Simulation summary

Ge3Sn3N8 (space group R3, no. 146)
functional: PBEsol
volume: 13.2 Å³ per atom

In2NAs (space group R3m, no. 160), -3% biaxial strain in the (11-20) plane
functional: PET-MAD-S 1.6 (machine-learned potential)
volume: 20.7 Å³ per atom

TaNbRu6 (space group P4/mmm, no. 123)
functional: LDA
volume: 14.0 Å³ per atom

Ti2Cd (space group I4/mmm, no. 139)
functional: PBE
volume: 18.5 Å³ per atom
lab value: volume = 18.36 Å³/atom (diffraction)

W3Co3Ge2Si (space group P-6)
functional: MACE-MPA-0 (machine-learned potential)
volume: 13.0 Å³ per atom

zinc metatitanate (space group Pna21, no. 33), -1.5% biaxial strain in the (001) plane
functional: PBE
volume: 10.3 Å³ per atom

TiSiC2 (space group P63mc, no. 186)
functional: PBE
volume: 11.8 Å³ per atom

AuCuSn2 (space group Pmma, no. 51)
functional: RPBE
volume: 22.3 Å³ per atom

half-Heusler MgAuSn, at 3 GPa
functional: PET-MAD-S 1.6 (machine-learned potential)
volume: 21.4 Å³ per atom
lab value: MgAuSn (F-43m) at ambient pressure: volume = 21.95 Å³/atom (diffraction)

Sn3Se2Te (space group I4/mmm, no. 139), +2% biaxial strain in the (100) plane
functional: PBEsol
volume: 28.6 Å³ per atom

TaC (space group P63mc)
functional: PBE
volume: 14.1 Å³ per atom
lab value: TaC (Fm-3m): volume = 11.04 Å³/atom (diffraction)

CrTiTaN3 (space group P-3m1, no. 164)
functional: PBEsol
volume: 9.5 Å³ per atom